Simulation summary

N12-SX predicts that TiSiC2 (P-4m2, no. 115) (under uniaxial strain of +0.8% in the [100] direction) has a calculated energy gap of 1.8 eV.
GGA-PBEsol gives Na2MoOBr5 (I4mm, no. 107) (remark: not the ground state) a calculated energy gap of 0.4 eV.
DD-r2SCANH predicts that ordered In0.2Ga0.8P0.2As0.8 (R3m, no. 160) (2 GPa) has a calculated E_g (direct) of 1.107 eV.
r2SCAN+D3(BJ)-ATM gives RbLuRuH6 (F-43m) a mean high-frequency relative permittivity of 4.922, a mean long-wavelength refractive index of 2.219 and a birefringence (n_e − n_o) of 0.000.
rSCAN gives ZrNbTiN3 (P6322) an enthalpy of formation of -1.5 eV atom⁻¹.
Stillinger-Weber (force field) gives ordered CdS0.25Se0.75 (Pm, no. 6) (remark: without LO-TO splitting) a maximum zone-center phonon frequency (no LO-TO splitting) of 354 cm^-1.
r²SCAN gives Ti3Au2In (P4/mmm, no. 123) a cell parameter a of 2.953 Å, a c-axis length of 12.17 Å, a mass density of 10.21 g/cm³, a ⟨d_NN⟩ of 2.862 Å and a mean bond length at the In site for 12-fold coordination of 3.006 Å.
GGA-PBEsol gives Pt3Au (P4/mmm, no. 123) an enthalpy of formation of 0.0 eV atom⁻¹.
HSE06 gives Ba5S4Se (C2/m) a calculated E_g (direct) of 3.163 eV and a directionally averaged hole effective mass (harmonic mean) of 0.592 m₀.
r²SCAN gives ordered Zn0.5Cd0.5Br2 (P222_1, no. 17) an enthalpy of formation of -1.1 eV atom⁻¹.
GGA-PBEsol gives Rb2H2S (C2/c, no. 15) a volume per atom of 23 A^3/atom.
r²SCAN predicts that RbKAgSb (Ama2, no. 40) has a volume per atom of 36 A^3/atom.
MACE-MPA-0 (machine-learned potential) predicts that PbAl2ZrO6 (P-3m1, no. 164) has an elastic stiffness c44 of 84.87 GPa, a ν_VRH of 0.336, a polycrystalline longitudinal sound velocity of 5.808 km/s, a polycrystalline transverse sound velocity of 2.889 km/s and a Debye temperature Θ_D from the average sound velocity of 416.2 K.
PET-OMAD-S (machine-learned potential) gives RbCu3Se2 (P-3m1, no. 164) a bulk modulus B of 18 GPa.
GGA-PBEsol predicts that PtCu3 (Pm-3m) (+2.4% biaxial strain in the (001) plane) has a N(E) within ~0.2 eV of E_F of 0.451 states/eV per atom, a ⟨v_F⟩ of 5.847 10⁵ m/s, an elastic strain energy of 6.142 meV atom⁻¹ and an average in-plane normal stress (+ tensile, − compressive) of 3.235 GPa.
PET-OMat-S+D3(BJ) (machine-learned potential) gives 3R-MoS2 (R3m) (+2% uniaxial strain along [0001]) a volume per atom of 18 A^3/atom. Experimentally, unstrained MoS2 (R3m) has a volume of 17.73 Å³/atom (diffraction).
GGA-PBEsol gives Hf3Zn2Ga (P-3m1) a directionally averaged bare plasma frequency of 3.857 eV, a bare in-plane plasma frequency ω_p,ab of 3.880 eV, a Drude ħω_p (c-axis component) of 3.811 eV, a ρ × λ (directional average) of 14.24 10⁻¹⁶ Ω m², a ρλ perpendicular to the c-axis of 14.04 10⁻¹⁶ Ω m² and a c-axis resistivity–mean free path product of 14.65 10⁻¹⁶ Ω m².
r²SCAN gives ordered Sn0.125Ge0.125Si0.75 (Cm, no. 8) a max. Γ phonon freq. (computed cell) of 505.9 cm^-1 and an energy relative to the composition-weighted average of SnSi3 and GeSi3 in their C2/m forms of -0.131 meV atom⁻¹.
HSE06 gives TaV2MoS6 (R3, no. 146) (5 GPa) a N(E) within ~0.2 eV of E_F of 0.462 states/eV per atom.
LDA predicts that AsBi3P2 (Cm, no. 8) has an enthalpy of formation of 0.2 eV atom⁻¹.
r2SCAN+rVV10 gives ScZrRu2 (P4/mmm) a N(E) within ~0.2 eV of E_F of 0.358 states/eV per atom and a ⟨v_F⟩ of 7.286 10⁵ m/s.
HSE06 gives Ta4NbMoC3 (P3m1, no. 156) (remark: doubtful: the k-mesh, or the interpolation on it, may be too coarse) a N(E) within ~0.2 eV of E_F of 0.260 states/eV per atom.
PET-OMat-S (machine-learned potential) predicts that BaCu2VS4 (I222) has a max. Γ phonon freq. (computed cell) of 391.8 cm^-1.
r2SCAN-L predicts that MoRu2Zn (Fm-3m, no. 225) (10 GPa) has a volume per atom of 14 A^3/atom.
DD-r2SCANH predicts that Bi7SbSe12 (Pm, no. 6) has a calculated energy gap of 1.4 eV.
r²SCAN predicts that chalcopyrite CdSnP2 (I-42d) has a softest optical mode frequency at q = 0 (negative if unstable) of 59.72 cm^-1.
HISS gives Cd2Ni3Si (R-3m, no. 166) a softest optical mode frequency at q = 0 (negative if unstable) of 114.7 cm^-1.
r²SCAN gives MgPb3SnSe5 (R3m, no. 160) a mass density of 7.063 g/cm³, a ⟨d_NN⟩ of 2.976 Å, a cell parameter a of 4.239 Å, a c-axis length of 52.55 Å and an average Se-site bond length (6 nearest neighbors) of 3.013 Å.
HSE06 predicts that MgScTi (P4/nmm) (on the lattice of MgScZr) has a calculated energy gap of 0.0 eV.
HSE06 predicts that Ca2SrCl6 (P-62m, no. 189) has a calculated energy gap of 6.1 eV.
HSE06 gives chalcopyrite BeCN2 a volume per atom of 6 A^3/atom.
rVV10 gives TiS2 (R-3m, no. 166) a N(E) within ~0.2 eV of E_F of 0.135 states/eV per atom.